Calculated properties

| Compound | Symmetry | System | Functional | Remark | Result | experiment |
|---|---|---|---|---|---|---|
| Na3Te4V | R3m, No. 160 | at 4.5 GPa | DFT-PBEsol | - | atomic volume 25.2 Å³ per atom | - |
| AuMg4PdPt2 | R-3m, No. 166 | - | DFT-r2SCAN | - | atomic volume 16.0 Å³ per atom | - |
| C4H10Se | P2_1, No. 4 | at 4 GPa | rVV10 | - | a 4.939 Å; unit-cell parameter b 4.691 Å; unit-cell parameter c 9.973 Å; theoretical density 1.996 g/cm³; average nearest-neighbor distance 1.148 Å; shortest Se–neighbor distance in the first coordination shell 1.490 Å | - |
| Li4Lu | I4/m, No. 87 | - | DFT-r2SCAN | - | density of states N(E) averaged over approximately E_F ± 0.2 eV 0.584 states/eV per atom; modulus of rigidity (Hill average) 9.95 GPa; polycrystalline Young's modulus (Hill) 25.59 GPa; elastic modulus C11 34.54 GPa; elastic modulus C12 8.34 GPa; elastic modulus C13 15.78 GPa | - |
| L12 PdCu3 | Pm-3m | - | PET-MAD-S 1.6 (machine-learned potential) | - | atomic volume 12.4 Å³ per atom | volume = 12.56 Å³/atom (diffraction) |
| AgCu2Cl4 | P-42m | at 2 GPa | DFT-r2SCAN | - | atomic volume 21.8 Å³ per atom | - |
| CaLa2O6Zr | R3, No. 146 | on the lattice of CaY2ZrO6 | WC | - | computed minimum direct band gap 4.497 eV | - |
| AlBSb2 | Cm, No. 8 | - | DFT-PBEsol | - | ΔH_f 0.44 eV/atom | - |
| I4LiY | P2/m, No. 10 | - | PET-OMat-S+D3(BJ) (machine-learned potential) | - | atomic volume 35.9 Å³ per atom | - |
| CoCu2In2PtZr2 | P-4m2, No. 115 | - | DFT-r2SCAN | - | bulk modulus K 139 GPa | - |
| MnAl2 | P4/mmm | - | DFT-PBEsol | - | elastic modulus C12 8.62 GPa; elastic modulus C13 46.20 GPa; elastic modulus C33 307.2 GPa; elastic modulus C44 76.66 GPa; maximum spin magnetic moment on a single atom 1.390 Bohr magnetons; Hill-averaged Poisson ratio 0.212 | - |
| Fe3LaO9Sr2 | P-3m1, No. 164 | -0.5% biaxial strain in the (0001) plane | DFT-PBEsol | - | density of states N(E) averaged over approximately E_F ± 0.4 eV 0.327 states/eV per atom; spin polarisation of the electronic states near the Fermi level -51.49 %; maximum spin magnetic moment on a single atom 2.672 Bohr magnetons; strain-induced change in total energy 0.718 meV/atom; average in-plane normal stress (+ tensile, − compressive) -1.841 GPa | unstrained Fe3LaO9Sr2 (P-3c1): ordered moment = 2.53 μB (for Fe, 5 K, neutron powder diffraction) |
| CsI6Tc | R-3m, No. 166 | - | DFT (LDA) | - | density of states N(E) averaged over approximately E_F ± 0.2 eV 1.609 states/eV per atom | - |
| STe3Zn4 | R3m, No. 160 | - | HSEsol | - | computed minimum direct band gap 1.301 eV | - |
| GeHf2 | I4/mcm, No. 140 | +3% uniaxial strain along [110] | DFT-r2SCAN | - | atomic volume 19.5 Å³ per atom | - |
| Co2Ge2Np | I4/mmm, No. 139 | - | HISS | - | computed electronic band gap 0.00 eV | - |
| Co10Mn8NiPd | I4/mmm, No. 139 | -2.4% biaxial strain in the (001) plane | DFT-PBEsol | - | atomic volume 11.0 Å³ per atom | - |
| AgPt | R-3m, No. 166 | +0.5% biaxial strain in the (0001) plane | EAM (force field) | - | atomic volume 15.8 Å³ per atom | - |
| O2Ti(B) | - | -0.5% uniaxial strain along [100] | DFT-HSE06 | - | computed electronic band gap 4.34 eV | unstrained TiO2 (bronze, TiO2(B), C2/m): band gap = 3.15 eV |
| Ta8V | I4/mmm | - | DFT-PBEsol | - | a 9.761 Å; unit-cell parameter c 3.251 Å; theoretical density 16.07 g/cm³; average nearest-neighbor distance 2.783 Å | - |
| MgPb2S4Sn | Pmm2, No. 25 | - | SevenNet-0 (machine-learned potential) | - | atomic volume 24.4 Å³ per atom | - |
| Ba2CoAuN | P4/mmm | -1% biaxial strain in the (001) plane | PET-OMat-S (machine-learned potential) | - | atomic volume 23.7 Å³ per atom | - |
| AlB2NSb2 | P3m1 | - | r2SCAN+SOC | - | density of states N(E) averaged over approximately E_F ± 0.2 eV 0.050 states/eV per atom | - |
| Cd2HgMgS4 | P3m1, No. 156 | - | DFT-HSE06 | - | theoretical density 4.809 g/cm³; average nearest-neighbor distance 2.515 Å; a 4.142 Å; unit-cell parameter c 13.43 Å; average nearest-neighbor distance at the 4-coordinate S site 2.531 Å | - |
| AgCoCl3 | Cmc21 | - | TASK | - | magnetization M 0.60 Bohr magnetons per atom | - |
| Hg3Ta | P-6m2, No. 187 | - | DFT (LDA) | - | atomic volume 19.2 Å³ per atom | - |
| Cu2S4SiSr | P-42c, No. 112 | at 1.5 GPa | WC | - | computed electronic band gap 0.98 eV | Cu2S4SiSr (trigonal) at ambient pressure: band gap = 3.4 eV |
| Nb2O9Pb3Ti | P-3m1, No. 164 | - | MACE-MPA-0 (machine-learned potential) | - | bulk modulus K 164 GPa | - |
| C18H10Cl2 | P-1, No. 2 | at 2 GPa | r2SCAN+D3(BJ) | - | atomic volume 9.3 Å³ per atom | C18H10Cl2 (P-1) at ambient pressure: volume = 10.80 Å³/atom (293 K, diffraction) |
| TaCrFe4 | P-3m1 | on the lattice of TaMoFe4 | GAM | - | density of states N(E) averaged over approximately E_F ± 0.4 eV 1.049 states/eV per atom; spin polarisation of the electronic states near the Fermi level 18.73 %; maximum spin magnetic moment on a single atom 2.617 Bohr magnetons | - |
| VAu3 | I4/mmm | - | DFT-PBEsol | not the ground state | magnetization M 0.55 Bohr magnetons per atom | - |
| Cu6MnNi5 | Immm, No. 71 | - | SevenNet-0 (machine-learned potential) | without LO-TO splitting | highest Γ-point phonon frequency 257 cm-1 | - |